Computed values

PW91 run on L11 PtCu finished: calculated E_g = 0.00 eV
PET-OMat-S+D3(BJ) (machine-learned potential) run on TlGa3Ge4Te4 (space group #8) finished: enthalpy of formation = -0.15 eV per atom
AM05 run on BiMnO3 (space group #161) finished: magnetic moment = 0.80 μB per atom; vs experiment: BiMnO3 (monoclinic perovskite, C2/c): saturation moment per atom 0.78 μB (ceramic, 5 K, magnetization)
DFT-LDA run on (11-20)-oriented AlGaMgO4 surface (space group #160), 4.7 Å thick film finished: ionization energy = 6.72 eV